Calculated properties

crystal; symmetry; theory; bandgap Eg (QSGW + vertex) [eV]; vertex-corrected QSGW direct band gap [eV]; observed
chalcopyrite magnesium silicon arsenide; -; QSGW with the vertex; 2.23; 2.23; band gap 1.83 eV
K2Se3 (potassium triselenide); #36; QSGW with the vertex; 2.28; 2.39; -
KNbSe2; #194; QSGW with the vertex; 1.36; 1.52; -
LiBC (lithium borocarbide); #194; QSGW with the vertex; 1.86; 2.18; -
hexagonal Y2O2S; P-3m1; QSGW with the vertex; 4.93; 5.11; band gap 4.7 eV
YGeAsO6; #149; QSGW with the vertex; 7.37; 7.67; -
TiRuTe; #216; QSGW with the vertex; 1.12; 1.89; -
LiTaIrGa; #216; QSGW with the vertex; 1.11; 1.79; -
ZnSc2S4 thiospinel; -; QSGW with the vertex; 2.27; 2.27; band gap 2.07 eV (powder, diffuse reflectance), optical gap 2.1 eV (spinel, optical absorption)
chalcopyrite-type BeSiP2; -; QSGW with the vertex; 2.16; 2.16; -
Na3BiSb2Se6; #2; QSGW with the vertex; 1.84; 1.94; -
CsTe2O6; #166; QSGW with the vertex; 2.17; 2.20; band gap 1.36 eV (powder, diffuse reflectance)
Sr2CdTeO6; P21/c; QSGW with the vertex; 5.01; 5.01; band gap 3.8 eV (powder, diffuse reflectance)
AgZn2GaSe4; #82; QSGW with the vertex; 2.09; 2.09; -
ordered Sn0.5Si0.5; #216; QSGW with the vertex; 1.13; 1.32; -
Cs3Li2ScCl2F6; #164; QSGW with the vertex; 9.41; 9.41; -
HfO2; P42/nmc; QSGW with the vertex; 7.29; 7.37; HfO2 (phase not stated): band gap 5.8 eV (approximate), smallest direct gap 5.9 eV
alpha-GeSe; Pnma; QSGW with the vertex; 1.64; 1.64; band gap 1.08 eV (indirect), smallest direct gap 1.15 eV (single crystal, room-temperature absorption)
LiZnInN2; #24; QSGW with the vertex; 1.53; 1.53; -
double perovskite strontium aluminum tantalate; -; QSGW with the vertex; 6.71; 6.71; -
AgGa2Si2AsP4; #5; QSGW with the vertex; 1.85; 2.10; -
SrCa2H6; P-3m1; QSGW with the vertex; 2.60; 5.28; -